WSiO4 [F-43m] (at 1.5 GPa) was studied in PBE, where its density of states N(E) averaged over approximately EF ± 0.2 eV equals 0.863 states/eV per atom.
Measurements on unstrained HfO2 (P21/c) find a volume of 11.53 Å³/atom (diffraction). orthorhombic hafnium(IV) oxide (HfO2) [Pca2_1, #29] (-2% (001) biaxial strain) was studied in PBE, where its atomic volume equals 11 Å³ per atom.
cubic SnSi3C4 [P-43m, #215] was studied in PBEsol, where its calculated Eg equals 1.7 eV.
orthorhombic Ru2SrBaO6 [Imm2, #44] was studied in PBEsol, where its a equals 5.567 Å, its lattice parameter b equals 7.875 Å, its unit-cell edge length c equals 5.610 Å, its density equals 7.064 g/cm^3, its average nearest-neighbor distance equals 2.099 Å and its distance from oxygen to the closest atom in its first coordination shell equals 1.980 Å.
Measurements on InS (Pnnm) find a volume of 23.29 Å³/atom (diffraction). cubic indium(II) sulfide (InS) [Fm-3m, #225] was studied in r2SCAN+D3(BJ)-ATM+SOC, where its atomic volume equals 22 Å³ per atom.
Within PBE, orthorhombic Ni2Sr3O5 [Immm, #71] (+2.4% (100) biaxial strain) is found to have a total magnetic moment per atom of 0.1 μ_B/atom.
Within PET-OMAD-S (machine-learned potential), willemite-II trisilicon tetranitride (-2% (001) biaxial strain) is found to have an E_strained − E_unstrained of 8.110 meV/atom and a mean in-plane normal stress in the tension-positive convention of -6.777 GPa.
Ga2AlAs3 [P3m1] (P3m1 order with 17% unlike pairs) was studied in RPBE, where its calculated Eg equals 0.7 eV.